First-principles data

We ran DFT-PBEsol on trigonal Al2AsP in No. 156 and found that its Θ_D (elastic) is 434.7 K.
We ran PET-OMAD-S (machine-learned potential) on CuAgI2 in P-4m2 and found that its Θ_D (elastic) is 135.3 K.
When trigonal MgZnSe2 in No. 156 is calculated with DFT-PBEsol, the Θ_D (elastic) is 245.6 K.
When tetragonal NiCu2Hg in No. 123 is calculated with DFT (LDA), the Θ_D (elastic) is 316.4 K.
In experiments on YCu (Pnma), the Debye temperature is 260 K (calorimetric, calorimetry 2-80 K). When B2 YCu is calculated with DFT-PBE, the Θ_D (elastic) is 290.6 K.
When orthorhombic Sc3AlN4 in No. 44 is calculated with PET-OMAD-S (machine-learned potential), the Θ_D (elastic) is 657.5 K.
We ran DFT-PBEsol on tetragonal Ge5Si in No. 119 and found that its Θ_D (elastic) is 382.2 K.
When tetragonal ZnCdO2 in No. 123 is calculated with DFT-PBEsol, the Θ_D (elastic) is 398.2 K.
In the lab, Sc (P63/mmc) shows a Debye temperature of 360 K (low-temperature value). When hcp Sc in P63/mmc is calculated with DFT-r2SCAN, the Θ_D (elastic) is 346.9 K.
Experimentally, CuGaTe2 (I-42d) has a Debye temperature of 226.2 K (low-temperature limit, T to 0 K). We ran DFT-PBEsol on chalcopyrite copper gallium ditelluride and found that its Θ_D (elastic) is 233.4 K.
When rhombohedral AlScIn2N4 in No. 166 is calculated with DFT-PBEsol, the Θ_D (elastic) is 620.8 K.
When tetragonal MgZn2SSe2 in No. 119 is calculated with DFT-PBE, the Θ_D (elastic) is 278.7 K.
When Ti (P63/mmc) is measured, the Debye temperature is 420 K (compiled low-temperature limit). When alpha-titanium in No. 194 is calculated with DFT-PBEsol, the Θ_D (elastic) is 402.9 K.
We ran DFT-PBEsol on hexagonal RuMo in No. 187 and found that its Θ_D (elastic) is 463.1 K.
When trigonal HfZrCO in No. 156 is calculated with DFT-PBEsol, the Θ_D (elastic) is 513.2 K.
We ran DFT-r2SCAN on trigonal MoVC in No. 156 (keeping the TaVC lattice) and found that its Θ_D (elastic) is 604.3 K.
When tetragonal NiCuAl2 in No. 123 is calculated with DFT-PBEsol, the Θ_D (elastic) is 492.0 K.
When TaCoCuAl in P4mm is calculated with DFT-PBEsol, the Θ_D (elastic) is 405.5 K.
We ran DFT-PBEsol on orthorhombic ZrTa3C4 in No. 47 and found that its Θ_D (elastic) is 618.4 K.
In the lab, Sr2CuO3 (Immm) shows a Debye temperature of 441 K (calorimetric, relaxation calorimetry). We ran DFT-PBEsol on orthorhombic distrontium copper trioxide (Sr2CuO3) in No. 71 and found that its Θ_D (elastic) is 448.6 K.
We ran DFT-r2SCAN on trigonal TiHfCN in No. 156 and found that its Θ_D (elastic) is 589.5 K.
When AgPb3 in Pm-3m is calculated with PET-OMAD-S (machine-learned potential), the Θ_D (elastic) is 93.90 K.
We ran DFT (LDA) on tetragonal ZrVC2 in No. 123 and found that its Θ_D (elastic) is 808.5 K.
We ran DFT-PBEsol on TiNbRu2 in P4/mmm and found that its Θ_D (elastic) is 419.9 K.
We ran DFT-PBEsol on TaRhCoAl in P4mm and found that its Θ_D (elastic) is 422.8 K.
We ran DFT-PBEsol on NbRh in P4/mmm and found that its Θ_D (elastic) is 392.2 K.
Experimentally, NbN (phase not stated) has a Debye temperature of 309 K. We ran DFT-PBEsol on delta′-niobium(III) nitride in No. 194 and found that its Θ_D (elastic) is 755.3 K.
We ran DFT (LDA) on trigonal GaBP2 in No. 156 and found that its Θ_D (elastic) is 608.9 K.
We ran PET-OMAD-S (machine-learned potential) on cubic Ba3CdF8 in No. 221 and found that its Θ_D (elastic) is 254.6 K.
We ran DFT-PBEsol on trigonal YScN2 in No. 156 and found that its Θ_D (elastic) is 457.6 K.
We ran DFT-r2SCAN on tetragonal TiHfCO in No. 123 and found that its Θ_D (elastic) is 598.9 K.
When hexagonal RuAu in No. 187 is calculated with DFT-PBEsol, the Θ_D (elastic) is 268.4 K.